{"formula": "AlGa₅N₅P", "sg": "P3m1", "case": "P = 4 GPa", "xc": "DFT (LDA)", "calculated band gap [eV]": 0.00}
{"formula": "Bi₂PbSi", "sg": "R3m", "xc": "DFT (PBEsol)", "average volume per atom [Å^3/atom]": 33.8}
{"formula": "B₃GaN₄", "sg": "Imm2", "case": "P = 3 GPa", "xc": "r²SCAN+rVV10", "average volume per atom [Å^3/atom]": 9.7}
{"formula": "α-iron", "experiment": "volume 11.73 Å³/atom (diffraction)", "xc": "DFT (PBE)", "average volume per atom [Å^3/atom]": 11.5}